First-principles data

Calculations on vacancy-ordered double perovskite Cs$_{2}$TeCl$_{6}$ (-1% (001) biaxial strain) with HSE06@PBE yield a computed smallest direct gap of 3.633 eV.
With HSE06@PBE, we obtain for Sr$_{2}$AgInO$_{4}$ (P4/mmm) a computed smallest direct gap of 3.196 eV.
When unstrained SiC (cubic, F-43m) is measured, the smallest direct gap is 6.0 eV (300 K). Calculations on 10H-SiC (P3m1) (uniaxial [0001] strain of +2%, laterally clamped) with PBE+D3(BJ) yield a computed smallest direct gap of 3.084 eV.
Calculations on Bi$_{5}$SbSe$_{2}$Te$_{7}$ (P3m1) (+1% (0001) biaxial strain) with HSE06@PBE yield a computed smallest direct gap of 0.307 eV.
With HSE06@PBE, we obtain for InGaAlP$_{3}$ (P3m1) (+1.5% [0001]/[11$\bar{2}$0] shear strain) a computed smallest direct gap of 1.743 eV.
With DFT (PBE), we obtain for Cd$_{4}$SeTe$_{3}$ (R3m) (under 2 GPa) a computed smallest direct gap of 0.354 eV.
With LAK, we obtain for HfSnSi$_{2}$O$_{8}$ (I$\bar{4}$m2) a computed smallest direct gap of 3.858 eV.
Calculations on W2S3Se (P21/m) with GW (G0W0 from PBE) yield a computed smallest direct gap of 1.887 eV.
With r2SCAN meta-GGA, we obtain for GeZn$_{6}$O$_{7}$ (C2/m) a computed smallest direct gap of 1.913 eV.
Calculations on Na$_{2}$Si$_{2}$O$_{5}$ (P4/mmm) (+1% (100) biaxial strain) with DFT (PBEsol) yield a computed smallest direct gap of 2.986 eV.
With HSE03, we obtain for Zn$_{2}$SnGeN$_{4}$ (Pc) (-1.5% (010) biaxial strain) a computed smallest direct gap of 1.754 eV.
With WC, we obtain for RbBiTe2 (P63/mmc) a computed smallest direct gap of 1.327 eV.
Calculations on cubic perovskite CsHgF3 (Pm-3m) with GW (G0W0 from PBE) yield a computed smallest direct gap of 4.306 eV.
Calculations on SnSi$_{3}$C$_{4}$ (P3m1) (+1.5% (0001) biaxial strain) with GW (G0W0 from PBE) yield a computed smallest direct gap of 3.482 eV.
With DFT-LDA, we obtain for SnSiO$_{4}$ (Cmmm) (ε_[100] = -0.5%, uniaxial) a computed smallest direct gap of 2.443 eV.
In experiments on unstrained Zn2SiO4 (willemite, R-3), the band gap is 5.4 eV. With r2SCAN meta-GGA, we obtain for Zn$_{2}$SiO$_{4}$ phase II ((001) plane strained biaxially by +1.5%, remaining dimensions unchanged) a computed smallest direct gap of 3.332 eV.
With DFT (PBE), we obtain for Sn$_{3}$SiO$_{8}$ (Cmmm) (under 10 GPa) a computed smallest direct gap of 1.589 eV.
Calculations on Cd$_{2}$SSe (P$\bar{4}$m2) with GW (G0W0 from PBE) yield a computed smallest direct gap of 1.565 eV.
Calculations on Cs$_{2}$PdF$_{6}$ (Fm$\bar{3}$m) with HSE06@PBE yield a computed smallest direct gap of 4.613 eV.
With HSE06@PBE, we obtain for InSbSTe$_{2}$ (R3m) (remark: doubtful: the step to a band edge, which was taken from another method's bands, may not hold here) a computed smallest direct gap of 0.485 eV.
Calculations on Mg$_{4}$Zn$_{3}$O$_{7}$ (R3m) ((0001) plane strained biaxially by +1%, remaining dimensions unchanged) with mBJ yield a computed smallest direct gap of 4.104 eV.
Calculations on cubic Li$_{3}$Bi with HSE06 hybrid DFT yield a computed smallest direct gap of 1.727 eV.
As measured, CdF2 (Fm-3m) has a smallest direct gap of 8.4 eV. With PBE+D3, we obtain for fluorite CdF$_{2}$ a computed smallest direct gap of 3.467 eV.
Calculations on TaVO$_{5}$ (Pm) with r2SCAN meta-GGA yield a computed smallest direct gap of 1.620 eV.
Calculations on CsRbMg2Cl6 (P-6m2) with DFT-LDA yield a computed smallest direct gap of 4.875 eV.
In experiments on unstrained Ba2OTe (P4/nmm), the optical gap is 3.0 eV (approximate value). Calculations on Ba$_{2}$OTe (R$\bar{3}$m) (-0.75% (11$\bar{2}$0) biaxial strain) with DFT (PBEsol) yield a computed smallest direct gap of 1.452 eV.
With r2SCAN meta-GGA, we obtain for a nanosheet of As$_{6}$SSe$_{4}$Te$_{4}$ (fixed Sb$_{6}$SSe$_{4}$Te$_{4}$ cell) (remark: doubtful: a control may not isolate what it is meant to, or may not be quite as described) a computed smallest direct gap of 1.323 eV.
Calculations on ZrPdSn (F-43m) with GW (G0W0 from PBE) yield a computed smallest direct gap of 1.587 eV.
With HSE06 hybrid DFT, we obtain for a nanosheet of Sn$_{3}$PbS$_{2}$Se$_{2}$ (in-plane ε$_{xx}$ = ε$_{yy}$ = +4.5%) a computed smallest direct gap of 1.958 eV.
Calculations on Ga$_{4}$TeSe$_{2}$S (P3m1) (-3.6% (0001) biaxial strain) with GW (G0W0 from PBE) yield a computed smallest direct gap of 1.415 eV.
With GLLB-SC, we obtain for Al2SeS (P3m1) (+1.6% biaxial strain in the (0001) plane) a computed smallest direct gap of 3.490 eV.
Experiment gives unstrained Mo0.5W0.5S2 (alloy, P63/mmc) a smallest direct gap of 1.86 eV (300 K, A exciton transition energy, exciton binding not added). Calculations on MoWS$_{4}$ (P$\bar{6}$m2) (-0.5% (0001) biaxial strain) with HSE06 hybrid DFT yield a computed smallest direct gap of 2.078 eV.